DFT results

Cu2WO4 (P-1) was studied in HSE06, where its theoretical smallest valence-to-conduction band separation at the same k-point equals 2.68 eV, its calculated density equals 6.52 g cm⁻³ and its decomposition energy (negative if stable) equals 37 meV/atom. Experimentally, Cu2WO4 (P1) has a band gap of 1.97 eV (powder, diffuse reflectance).
orthorhombic PbB4O7 (Pmn2_1) was studied in HSE06, where its theoretical smallest valence-to-conduction band separation at the same k-point equals 6.36 eV and its theoretical band gap including spin-orbit coupling equals 5.08 eV.
BiSbTe2S (R3m) was studied in HSE06, where its theoretical smallest valence-to-conduction band separation at the same k-point equals 0.83 eV.
Within HSE06, rhombohedral KLuO2 (R-3m) is found to have a theoretical smallest valence-to-conduction band separation at the same k-point of 5.38 eV, a calculated density of 6.64 g cm⁻³ and a decomposition energy (negative if stable) of -158 meV/atom.
Within HSE06, perovskite LuGaO3 is found to have a theoretical smallest valence-to-conduction band separation at the same k-point of 5.72 eV, a calculated density of 9.08 g cm⁻³ and a decomposition energy (negative if stable) of 48 meV/atom. Experimentally, LuGaO3 (phase not stated) has a density of 8.8 g/cm³.
tetragonal VTeI (I-4m2) was studied in HSE06, where its theoretical smallest valence-to-conduction band separation at the same k-point equals 1.18 eV.
Within HSE06, cubic Ba2MgMoO6 (Fm-3m) is found to have a theoretical smallest valence-to-conduction band separation at the same k-point of 3.52 eV. Measurements on it find a band gap of 2.7 eV (powder, diffuse reflectance).
Within HSE06, tetragonal CuIn2AsTe2 (I-4m2) is found to have a theoretical smallest valence-to-conduction band separation at the same k-point of 0.57 eV.
tetragonal ordered CdSe0.5S0.5 (P-4m2) was studied in HSE06, where its theoretical smallest valence-to-conduction band separation at the same k-point equals 1.71 eV, its theoretical band gap including spin-orbit coupling equals 1.62 eV, its calculated density equals 5.13 g cm⁻³ and its decomposition energy (negative if stable) equals 8 meV/atom.
Within HSE06+D3, rhombohedral PbTiO3 (R-3) is found to have a theoretical smallest valence-to-conduction band separation at the same k-point of 3.54 eV, a calculated density of 6.83 g cm⁻³ and a decomposition energy (negative if stable) of 43 meV/atom. Experiment gives PbTiO3 (P4mm) a density of 7.9 g/cm³ (single crystal).
monoclinic KSnO2 (P2_1/c) was studied in HSE06, where its theoretical smallest valence-to-conduction band separation at the same k-point equals 3.44 eV.
Within HSE06, tetragonal BaSiP2 (I-42d) is found to have a theoretical smallest valence-to-conduction band separation at the same k-point of 1.51 eV.
trigonal YTiSbO6 (P312) was studied in HSE06, where its theoretical smallest valence-to-conduction band separation at the same k-point equals 4.79 eV and its theoretical band gap including spin-orbit coupling equals 4.64 eV.
Within r²SCAN0, olivine-type NaLuGeO4 is found to have a theoretical smallest valence-to-conduction band separation at the same k-point of 6.74 eV, a calculated density of 6.03 g cm⁻³ and a decomposition energy (negative if stable) of -39 meV/atom.
rhombohedral CdInSbTe (R3m) was studied in HSE06+D3, where its theoretical smallest valence-to-conduction band separation at the same k-point equals 1.00 eV, its calculated density equals 5.91 g cm⁻³ and its decomposition energy (negative if stable) equals 21 meV/atom.
Within HSE06, chalcopyrite BeSiAs2 (I-42d) is found to have a theoretical smallest valence-to-conduction band separation at the same k-point of 1.64 eV and a theoretical band gap including spin-orbit coupling of 1.54 eV.
Within HSE06, rhombohedral ScAlCO (R-3m) is found to have a theoretical smallest valence-to-conduction band separation at the same k-point of 2.44 eV, a calculated density of 3.59 g cm⁻³ and a decomposition energy (negative if stable) of 12 meV/atom.
cubic HfVF6 (Fm-3m) was studied in HSE06, where its theoretical smallest valence-to-conduction band separation at the same k-point equals 4.01 eV and its theoretical band gap including spin-orbit coupling equals 3.82 eV.
Within HSE06, orthorhombic Bi4O4Se3 (Amm2) is found to have a theoretical smallest valence-to-conduction band separation at the same k-point of 1.59 eV and a theoretical band gap including spin-orbit coupling of 0.69 eV.
ZnAlSbTe (Pmm2) was studied in HSE06, where its theoretical smallest valence-to-conduction band separation at the same k-point equals 1.48 eV, its theoretical band gap including spin-orbit coupling equals 1.16 eV, its calculated density equals 4.84 g cm⁻³ and its decomposition energy (negative if stable) equals 51 meV/atom.
hexagonal CdO (P6_3/mmc) was studied in HSE06, where its theoretical smallest valence-to-conduction band separation at the same k-point equals 1.37 eV, its theoretical band gap including spin-orbit coupling equals 1.10 eV, its calculated density equals 6.95 g cm⁻³ and its decomposition energy (negative if stable) equals 8 meV/atom. In experiments on CdO (Fm-3m), the smallest direct gap is 2.29 eV (polycrystal, Burstein-shifted, degenerate n-type, 0.9-1.6e20 electrons per cm3, photocurrent quantum-yield spectra) and the band gap is 0.84 eV (100 K, thermoreflectance). In experiments on CdO (cubic, Fm-3m), the density is 8150 kg/m³ (298 K).
monoclinic AgFeMo2O8 (P2/c) was studied in r²SCAN+U, where its theoretical smallest valence-to-conduction band separation at the same k-point equals 1.88 eV.
rhombohedral Zn2GeO4 (R-3) was studied in HSE06, where its theoretical smallest valence-to-conduction band separation at the same k-point equals 4.07 eV. When it is measured, the band gap is 4.6 eV (willemite).
tetragonal Tl3Mn2F7 (I4/mmm) was studied in HSE06, where its theoretical smallest valence-to-conduction band separation at the same k-point equals 3.89 eV.
Within r2SCAN, RbMnO2 (P-1) is found to have a theoretical smallest valence-to-conduction band separation at the same k-point of 2.28 eV.
Within HSE06+D3, monoclinic (C5H6N5)2Cl2·H2O (P2/c) is found to have a theoretical smallest valence-to-conduction band separation at the same k-point of 4.53 eV, a calculated density of 1.61 g cm⁻³ and a decomposition energy (negative if stable) of 120 meV/atom.
Within HSE06, orthorhombic ZnGaON (Pmc2_1) is found to have a theoretical smallest valence-to-conduction band separation at the same k-point of 1.82 eV.
Within HSE06, trigonal SrAlGeH (P3m1) is found to have a theoretical smallest valence-to-conduction band separation at the same k-point of 1.78 eV.
tetragonal NdBi2O4Cl (P4/mmm) was studied in HSE06 (remark: 4f levels left out), where its theoretical smallest valence-to-conduction band separation at the same k-point equals 2.70 eV.
cubic Ca2SiO4 (Fd-3m) was studied in HSE06, where its theoretical smallest valence-to-conduction band separation at the same k-point equals 4.42 eV, its calculated density equals 3.37 g cm⁻³ and its decomposition energy (negative if stable) equals 254 meV/atom. When Ca2SiO4 (phase not stated) is measured, the density is 2.97 g/cm³ (293 K, approximate).
Within r2SCAN, monoclinic AgIn(SeO4)2 (C2/m) is found to have a theoretical smallest valence-to-conduction band separation at the same k-point of 1.67 eV.
GeSeS (P21/c) was studied in HSE06, where its theoretical smallest valence-to-conduction band separation at the same k-point equals 2.99 eV.